compound & symmetry & case & theory & remark & ω$_{max}$(Γ) [cm-1] & measured \\
\hline
B$_3$P$_2$Sb & Imm2 & - & PBEsol & without LO-TO splitting & 791 & - \\
rock-salt PbSe & - & +2.4% strain applied along the [001] axis & PBEsol & without LO-TO splitting & 53 & unstrained PbSe (Fm-3m): zone-centre TO phonon = 44 cm⁻¹ (300 K) \\
C & Fd$\bar{3}$m & P = 9 GPa & PBE & without LO-TO splitting & 1319 & C (diamond, Fd-3m) at ambient pressure: highest zone-centre phonon = 1332 cm⁻¹ (single crystal, T2g, Raman) \\
ordered Mg$_{0.5}$Zn$_{0.5}$O & P$\bar{6}$m2 & -1% strain applied along the [1$\bar{1}$00] axis & PBEsol & without LO-TO splitting & 514 & - \\
TaRuCo2 & P4/mmm & - & SevenNet-l3i5 (machine-learned potential) & without LO-TO splitting & 222 & - \\
Cs$_2$AgBiBr$_6$ & Fm$\bar{3}$m & P = 6 GPa & PBEsol & without LO-TO splitting & 230 & Cs2AgBiBr6 (Fm-3m): highest zone-centre phonon = 177 cm⁻¹ (by Raman spectroscopy, on a single crystal) \\
rock-salt SnTe & Fm$\bar{3}$m & - & PBEsol & without LO-TO splitting & 35 & zone-centre TO phonon = 3.2 meV (rock salt, 4 K) \\
zinc-blende BAs & - & +2.4% strain applied along the [111] axis & PET-MAD-S 1.6 (machine-learned potential) & without LO-TO splitting & 671 & unstrained BAs (zinc blende, F-43m): highest zone-centre phonon = 698 cm⁻¹ (single crystal, 294 K, Raman spectroscopy) \\
PbFCl-type LaSF & - & +3% equibiaxial strain in (001) & PBEsol & without LO-TO splitting & 334 & - \\
fluorite CdF2 & Fm-3m & at 10 GPa & PBEsol & without LO-TO splitting & 349 & CdF2 (Fm-3m) at ambient pressure: highest zone-centre phonon = 315 cm⁻¹ (300 K, Raman scattering) \\
fluorite-type BaF$_2$ & - & +3% strain applied along the [110] axis & PBEsol & without LO-TO splitting & 245 & unstrained BaF2 (fluorite, Fm-3m): highest zone-centre phonon = 240.9 cm⁻¹ (single crystal, 300 K, Raman spectroscopy) \\
zinc-blende ZnSe & F$\bar{4}$3m & +1.5% equibiaxial strain in (001) & PBEsol & without LO-TO splitting & 206 & unstrained ZnSe (zinc blende, F-43m): highest zone-centre phonon = 205 cm⁻¹ (powder, 300 K, Raman scattering) \\